DFT results

Within PBE0, monoclinic TiSe2O6 (P21/c) ((001) in-plane biaxial strain of +0.8%) is found to have a computed smallest valence-to-conduction band gap at the same k-point of 4.727 eV.

NiAs-type MoN (P63/mmc) was studied in SCAN, where its mean atomic volume equals 10 Å³ per atom. In experiments on MoN (P63mc), the volume is 10.01 Å³/atom (diffraction).

Within DFT (LDA), trigonal TiSi3C4 (P3m1) (uniaxial [11-20] strain of -4.5%) is found to have a directionally averaged hole effective mass (harmonic mean) of 0.716 m_e, an energy relative to the unstrained structure of 28.56 meV atom⁻¹ and an applied uniaxial stress (σ > 0 for tension) of -19.28 GPa.

Within DFT (PBEsol), monoclinic ordered CuInS1.5Se0.5 (C2) (uniaxial [010] strain of -0.5%) is found to have a maximum first-shell bond length around indium of 2.588 Å and an average Poisson strain of 0.202 %.

4H-Au (P63/mmc) (+1.5% uniaxial strain along [0001], other dimensions held) was studied in DFT (PBEsol), where its average band velocity magnitude at E_F equals 12.94 10⁵ m/s and its applied uniaxial stress (σ > 0 for tension) equals 3.030 GPa.

Within DFT (PBEsol), In2AlAs2Sb (P3m1) (-2.4% biaxial strain in the (0001) plane) is found to have an ε_⊥ (normal to the (0001) plane) of 1.490 %.

Within DFT (PBEsol), tetragonal GeSb2Te4 (I-4m2) is found to have a mean atomic volume of 31 Å³ per atom.

Within DFT (PBE), Li4CuCoO4 (P2/m) (+0.5% biaxial strain in the (001) plane) is found to have a cell parameter a of 5.310 Å, a unit-cell edge length b of 2.826 Å, a c of 6.659 Å, a calculated density of 3.700 g cm⁻³, an avg. NN distance r_NN of 1.948 Å and a minimum distance from Co to its nearest neighbors of 1.901 Å.

Within DFT (PBE), zinc-blende GaAs (F-43m) (+3% uniaxial strain along [110]) (remark: without LO-TO splitting) is found to have a highest phonon wavenumber at q = 0 (without LO–TO splitting) of 250 cm-1. As measured, unstrained GaAs (F-43m) has a highest zone-centre phonon of 269 cm⁻¹ (far-infrared ellipsometry).

orthorhombic NbCrZrN3 (Imm2) was studied in DFT (PBE), where its D(E) averaged from about 0.2 eV below to about 0.2 eV above E_F equals 0.501 states/eV per atom, its spin polarization near E_F equals 25.94 % and its maximum site-projected spin moment equals 2.977 Bohr magnetons.

Within DFT (LDA), a 2D sheet of GaTlSSe is found to have an avg. NN distance r_NN of 2.492 Å, a thickness excluding van der Waals radii of 5.030 Å, a cell parameter a of 3.764 Å and a mean distance between the thallium site and the 4 closest atoms of 2.611 Å.

Within CHGNet 0.3.0 (machine-learned potential), cubic PbCsBr3 (Pm-3m) (shear strain of +1.8% between the [001] and [110] directions) (remark: without LO-TO splitting) is found to have a highest phonon wavenumber at q = 0 (without LO–TO splitting) of 96 cm-1.

Within DFT (PBEsol), orthorhombic Ni5PtMn2 (Pmmm) is found to have a mean atomic volume of 11 Å³ per atom.

trigonal GaYP2 (P3m1) (at the lattice parameters of InGaP2) was studied in DFT (PBEsol), where its avg. NN distance r_NN equals 2.369 Å and its mean distance between the yttrium site and the 4 closest atoms equals 2.568 Å.

Within vdW-DF2, rhombohedral ordered Mg0.4Zn0.6O (R3m) (at a pressure of 6 GPa) is found to have an effective mass of electrons of 0.24 m_e.

trigonal Sn2C3Si3 (P3m1) was studied in MACE-MPA-0 (machine-learned potential), where its softest optical mode frequency at q = 0 (negative if unstable) equals 49.67 cm-1.

tetragonal CaTe3 (P4/mmm) was studied in SevenNet-0 (machine-learned potential), where its mean atomic volume equals 33 Å³ per atom.

hexagonal PbSe (P63/mmc) was studied in DFT (r2SCAN) (remark: doubtful: it includes the strain energy of another functional's geometry), where its energy relative to the rock-salt phase equals 55.19 meV atom⁻¹.

tetragonal ordered Ta0.5Nb0.5Ir (P4/mmm) ((001) in-plane biaxial strain of -0.8%) was studied in MACE-MPA-0 (machine-learned potential), where its softest optical mode frequency at q = 0 (negative if unstable) equals 77.33 cm-1.

monoclinic ordered K0.5Na0.5HTe (Pm) was studied in PBE+D3, where its directionally averaged hole effective mass (harmonic mean) equals 0.647 m_e.

Within DFT (PBEsol), As4N3F3 (C2/m) (remark: doubtful) is found to have a cell parameter a of 12.43 Å.

Within revPBE, monoclinic HgMn4O8 (C2/m) (at the lattice parameters of Mn4ZnO8) is found to have a net magnetic moment μ of 0.1 μB/atom.

rhombohedral ordered Ga0.5Al0.5As0.25Sb0.75 (R3m) ((0001) in-plane biaxial strain of -1.5%) was studied in MACE-MPA-0 (machine-learned potential), where its energy relative to the unstrained structure equals 4.546 meV atom⁻¹ and its mean in-plane stress σ_∥ (positive = tensile) equals -1.745 GPa.

Within DFT (PBEsol), orthorhombic NbHf2Zr (Pmm2) (remark: doubtful: it includes the strain energy of another functional's geometry) is found to have a ΔE_f of 0.1 eV atom⁻¹.